First-principles data

As measured, unstrained Bi2Se3 (rhombohedral tetradymite, R-3m) has a = 4.138, c = 28.631 Å (300 K, hexagonal setting, powder XRD). According to PBE+D3(BJ), rhombohedral bismuth selenide in R-3m, rhombohedral (at a (0001) biaxial strain of -1%) has a length of lattice vector a of 4.104 Å and a length of lattice vector c of 28.62 Å.
At the PBEsol level, Ag2PdSn in Pmn21 shows a length of lattice vector a of 4.678 Å, a lattice constant b of 4.926 Å, a length of lattice vector c of 5.954 Å, a calculated density of 10.67 g/cm^3, an average nearest-neighbor distance of 2.829 Å and a min. internuclear distance of 2.820 Å.
At the PBEsol level, a sulfur atom occupying a phosphorus lattice site (SP) in NbP (niobium phosphide) in Fdd2, orthorhombic (25% S-doped, under +0.75% (110) epitaxial strain) shows a length of lattice vector a of 4.656 Å, a lattice constant b of 4.726 Å, a length of lattice vector c of 11.39 Å, an average of the 6 shortest interatomic distances from the doping site of 2.527 Å and a volume change per atom of -0.429 %.
Experiment gives NiSi2 (Fm-3m) a = 5.395 Å (fluorite) and a density of 4.83 g/cm³ (cubic, 298 K). According to PBEsol, CaF2-type nickel disilicide has a length of lattice vector a of 5.403 Å, a calculated density of 4.836 g/cm^3, an average nearest-neighbor distance of 2.340 Å and an average distance between Ni and its 8 nearest neighbours of 2.340 Å.
According to r²SCAN, TiTaWN3 in P3m1 has a length of lattice vector a of 2.894 Å and a length of lattice vector c of 8.495 Å.
According to LDA, GeSn₃ in P2/m, monoclinic has a length of lattice vector a of 7.678 Å, a lattice constant b of 4.430 Å, a length of lattice vector c of 7.707 Å and a β (conventional cell) of 109.6 °.
At the PBE+D3(BJ) level, SSeW in P-3m1, trigonal shows a length of lattice vector a of 3.215 Å, a length of lattice vector c of 12.47 Å, a calculated density of 8.769 g/cm^3, an average nearest-neighbor distance of 2.452 Å and an average spacing between adjacent layers of 6.237 Å.
At the PBE level, Ru substituting for Co (next to 6 Co, 2 Ni and 4 Rh) in RhCo2Ni in Pmm2 (25% Ru) shows a length of lattice vector a of 2.622 Å, a lattice constant b of 4.142 Å, a length of lattice vector c of 4.530 Å, an average of the 12 shortest interatomic distances from the doping site of 2.590 Å and a volume change per atom of 3.435 %.
At the r²SCAN level, IrO₄Ti in Cmmm, orthorhombic shows a length of lattice vector a of 6.424 Å, a lattice constant b of 6.460 Å and a length of lattice vector c of 3.065 Å.
According to PBEsol, Cu₃In₂O₆Sc in C2/m, monoclinic has a length of lattice vector a of 11.61 Å, a lattice constant b of 3.262 Å and a length of lattice vector c of 9.468 Å.
According to PBE, C substituting for As in TaAs in P-6m2 (under +1.5% of biaxial strain in the (0001) plane, 12.5% C) has a length of lattice vector a of 3.468 Å, a length of lattice vector c of 3.361 Å, an average of the 6 shortest interatomic distances from the doping site of 2.417 Å and a volume change per atom of -2.474 %.
According to PBEsol, a fluorine atom occupying an oxygen lattice site (FO) (site 2 of 2) in SrTiO₃ (strontium titanate) in P4/mmm, tetragonal (+1.5% biaxial strain in the (001) plane, 1/18 doping) has a length of lattice vector a of 3.954 Å, a length of lattice vector c of 3.886 Å, an average of the 2 shortest interatomic distances from the doping site of 2.083 Å and a volume change per atom of 0.796 %.
At the PBE level, a gallium atom occupying a mercury lattice site (GaHg) in CdHgSe₂ in P-4m2, tetragonal (+0.5% biaxial strain in the (001) plane, 1/8 doping) shows a length of lattice vector a of 4.435 Å, a length of lattice vector c of 6.125 Å, an average of the 4 shortest interatomic distances from the doping site of 2.506 Å and a volume change per atom of -0.520 %.
According to PBEsol, C₂SiTi in P3m1, trigonal has a length of lattice vector a of 3.194 Å and a length of lattice vector c of 21.04 Å.
According to PBEsol, a copper atom occupying a nickel lattice site (CuNi) in MoNiP in P-62m, hexagonal (site fraction 1/9) has a length of lattice vector a of 5.826 Å, a length of lattice vector c of 3.685 Å, an average of the 12 shortest interatomic distances from the doping site of 2.573 Å and a volume change per atom of 0.431 %.
At the PBEsol level, CuPtSn₂ in P-3m1, trigonal shows a length of lattice vector a of 4.114 Å, a length of lattice vector c of 5.227 Å, a calculated density of 10.75 g/cm^3, an average nearest-neighbor distance of 2.658 Å and a min. internuclear distance of 2.613 Å.